DFT-LDA predicts that Al2ScGaN4 (space group R3m) has a calculated minimum direct energy gap of 2.251 eV.
DFT-LDA predicts that ZrTiPt2Si2 (space group P-4m2, tetragonal) has a calculated minimum direct energy gap of 1.129 eV.
DD-PBE0 predicts that BiSO (space group I4/mmm, tetragonal) has a calculated minimum direct energy gap of 1.549 eV.
r2SCAN meta-GGA gives Ga3P2Sb (space group P-4m2, tetragonal) a calculated minimum direct energy gap of 0.751 eV. Experiment gives Ga3P2Sb (alloy, F-43m) a band gap of 1.7 eV (film, spectroscopic ellipsometry).
DFT-LDA gives SnGe2O6 (space group Ima2, orthorhombic) (at the lattice parameters of SnSi2O6) a calculated minimum direct energy gap of 2.450 eV.
HSEsol gives GaSe (space group C2/m) a calculated minimum direct energy gap of 2.018 eV. In experiments on GaSe (mixed γ-ε), the smallest direct gap is 2.13 eV (single crystal, 1.5 K, at zone centre, mixed γ-ε stacking, exciton series fit).
DFT-LDA predicts that Ba3SSe2 (space group Immm, orthorhombic) has a calculated minimum direct energy gap of 1.901 eV.
DFT-LDA gives Ag3GaP2O8 (space group C2/m, monoclinic) (at the lattice parameters of Na3GaP2O8) a calculated minimum direct energy gap of 1.953 eV.
HSE06 hybrid DFT gives Na2Cd2SSe2 (space group C2/m, monoclinic) a calculated minimum direct energy gap of 2.163 eV.
HSE06 hybrid DFT predicts that Ga3N2P (space group P31m, trigonal) has a calculated minimum direct energy gap of 1.121 eV.
GLLB-SC predicts that Sb2SO6 (space group C2/c, monoclinic) ((010) plane strained biaxially by -2.25%) has a calculated minimum direct energy gap of 5.338 eV.
mBJ gives K2BaMgP2 (space group P-4m2, tetragonal) a calculated minimum direct energy gap of 1.772 eV.
evGW0@r²SCAN gives InGa2BP4 (space group R3m, rhombohedral) ((0001) plane strained biaxially by +0.5%) a calculated minimum direct energy gap of 0.944 eV.
BLYP predicts that NiPbO3 (space group R-3, rhombohedral) has a calculated minimum direct energy gap of 1.139 eV.
HSE06 hybrid DFT predicts that Sr2SnBi2 (space group Cmc21) has a calculated minimum direct energy gap of 0.515 eV.
DFT-LDA gives Li4CuNF2 (space group Immm, orthorhombic) a calculated minimum direct energy gap of 1.196 eV.